Calculated properties

CsLaCl4 in R-3m, No. 166 (at 6 GPa) was studied in GGA-PBEsol, where its computed Eg equals 4.58 eV. 6H-ZnS (-4.5% uniaxial strain along [0001]) was studied in HSE06@PBE, where its computed Eg equals 3.10 eV. Measurements on unstrained ZnS (6H, P63mc) find a band gap of 3.84 eV. ordered Cd0.5Hg0.5Se0.5Te0.5 in P3m1, No. 156 (-1.5% uniaxial strain along [0001]) was studied in GGA-PBE, where its computed Eg equals 0.00 eV. Within PBE+D3(BJ), ordered AgIn0.5Ga0.5S2 in I-4, No. 82 (-0.8% uniaxial strain along [001]) is found to have a computed Eg of 0.65 eV. WSSe in Cm (+3% uniaxial strain along [010], other dimensions held) was studied in HSE06@PBE, where its computed Eg equals 1.30 eV. Experiment gives WSSe (P3m1) an optical gap of 1.9 eV (film, 1 layer, 0 K, photoluminescence). Cs2PtC2 in P-3m1 (+4.5% uniaxial strain along [0001]) was studied in SCAN, where its computed Eg equals 1.77 eV. Within GGA-PBEsol, WN in P63mc, No. 186 is found to have a computed Eg of 0.00 eV. K2Zn6O7 in P42/mnm, No. 136 was studied in HSE06 (remark: doubtful: the cells may differ in a second way, such as a distortion that only some of them made, so their differences needn't come from the stated change), where its computed Eg equals 2.53 eV. Within GGA-PBE, NiSb2 in Pnnm (-1.2% biaxial strain in the (001) plane) is found to have a computed Eg of 0.00 eV. Within GW (G₀W₀@PBE), NaLi5P2 in P3m1 (+2% biaxial strain in the (0001) plane, other dimensions held) is found to have a computed Eg of 1.75 eV. Within r²SCAN, β-SrSi2 (+2.4% uniaxial strain along [001], other dimensions held) is found to have a computed Eg of 0.00 eV. As measured, unstrained SrSi2 (P4332) has a band gap of 0.04 eV (polycrystal, electrical transport). AlN (at 3 GPa) was studied in HSE06+SOC, where its computed Eg equals 5.52 eV. Experiment gives AlN (P63mc) at ambient pressure a band gap of 6.02 eV (298 K, direct). Within GGA-PBEsol, SnGeSi2O8 in Pm is found to have a computed Eg of 2.28 eV. NaNbS2 in P63/mmc, No. 194 (+3% biaxial strain in the (11-20) plane) was studied in HSE06@PBE, where its computed Eg equals 0.88 eV. Within rSCAN, LaScInBiO6 in Pm, No. 6 is found to have a computed Eg of 2.36 eV. Within GW (G₀W₀@PBE), ordered In0.5Al0.5P in P-4m2, No. 115 is found to have a computed Eg of 2.19 eV. Measurements on In0.5Al0.5P (alloy, F-43m) find a smallest direct gap of 2.69 eV (film, 5 K). Within GW (G₀W₀@PBE), anatase HfO2 in I41/amd is found to have a computed Eg of 6.35 eV. In the lab, HfO2 (monoclinic, P21/c) shows a band gap of 5.54 eV (single crystal, optical measurement quoted from earlier work). Within HSE06@PBE, Y2Si2O7 in P21/m (-1% uniaxial strain along [100]) is found to have a computed Eg of 7.09 eV. AlBN2 in R3m, No. 160 (at 2.5 GPa) was studied in rev-vdW-DF2, where its computed Eg equals 3.26 eV. ordered In0.75Ga0.25P in P-43m, No. 215 was studied in GGA-PBE, where its computed Eg equals 0.62 eV. As measured, In0.75Ga0.25P (P63mc) has a band gap of 1.6 eV (nanostructure, 10 K, photoluminescence assigned to band-to-band emission). Within GGA-PBEsol, PbCdSe2 in R-3m, No. 166 is found to have a computed Eg of 0.28 eV. ordered MgGe0.5Si0.5O3 in Cc, No. 9 (+3% shear strain between [100] and [010]) was studied in HSEsol, where its computed Eg equals 5.37 eV. Within GGA-PBEsol, IrNi3Si4 in R3, No. 146 is found to have a computed Eg of 0.00 eV. Within HSE06, B1 LiCl is found to have a computed Eg of 7.74 eV. When it is measured, the band gap is 9.4 eV (NaCl structure). Within PBE0@PBE, SnGeSiN4 in Cm (-0.5% biaxial strain in the (001) plane) is found to have a computed Eg of 3.03 eV. Within mBJ, Ba2ZrSnO6 in P4/mmm, No. 123 (+1.2% biaxial strain in the (001) plane) is found to have a computed Eg of 3.35 eV. Experiment gives unstrained BaZr0.5Sn0.5O3 (alloy, Pm-3m) a band gap of 4.2 eV (UV-vis diffuse reflectance at room temperature). zinc-blende BP in F-43m (+3% biaxial strain in the (001) plane, other dimensions held) was studied in B3LYP, where its computed Eg equals 2.31 eV. Experimentally, unstrained BP (F-43m) has a band gap of 2.0 eV (298 K). ZrPCl in P3m1, No. 156 (+0.8% biaxial strain in the (0001) plane) was studied in LDA (VWN), where its computed Eg equals 1.70 eV. CuAl4 in Ccce, No. 68 was studied in GGA-PBEsol, where its computed Eg equals 0.00 eV. Within HSE06@PBE, ordered Rb0.5K0.5CdF3 in P4/mmm, No. 123 is found to have a computed Eg of 5.04 eV. Within HSE03, La2LuScO6 in Pm, No. 6 is found to have a computed Eg of 4.69 eV. Within PBE+D3(BJ), SbVBr8 in P2, No. 3 (-1.5% biaxial strain in the (010) plane) is found to have a computed Eg of 0.21 eV.